{"formula": "P", "sg": "C2/m", "xc": "HSE06+D3", "calculated lowest direct bandgap [eV]": 3.25, "mass density [g cm⁻³]": 2.24, "energy above the lowest-energy combination of other phases [meV/atom]": 257, "expt.": "P (black phosphorus, Cmce): band gap 0.3 eV (direct); P (molecular P4): density 1.82 g/cm³"}
{"formula": "CdI4Li2", "sg": "Pnma", "xc": "HSE06", "calculated lowest direct bandgap [eV]": 3.82, "calculated E_gap with SO coupling [eV]": 3.46}
{"formula": "FeV2O6", "sg": "P-1", "xc": "r2SCAN+U", "calculated lowest direct bandgap [eV]": 1.05}
{"formula": "RbSr2BiO5", "sg": "Immm", "xc": "HSE06", "calculated lowest direct bandgap [eV]": 2.87}
{"formula": "O3PtZn", "sg": "R3c", "xc": "HSE06", "calculated lowest direct bandgap [eV]": 2.46}
{"formula": "corundum-type Mg4O9Ta2", "xc": "HSE06", "calculated lowest direct bandgap [eV]": 5.98}
{"formula": "YBiO3", "sg": "R3c", "xc": "r2SCANh", "calculated lowest direct bandgap [eV]": 4.57, "calculated E_gap with SO coupling [eV]": 3.92, "mass density [g cm⁻³]": 7.19, "energy above the lowest-energy combination of other phases [meV/atom]": 74, "expt.": "YBiO3 (defective fluorite-type cubic, Fm-3m): smallest direct gap 3.6 eV (film, spectroscopic ellipsometry and optical transmission)"}
{"formula": "HP3-S2Si", "xc": "HSE06", "calculated lowest direct bandgap [eV]": 4.42, "mass density [g cm⁻³]": 2.26, "energy above the lowest-energy combination of other phases [meV/atom]": 55, "expt.": "S2Si (Ibam): density 2020 kg/m³, or 2.02 g/cm³ (298 K)"}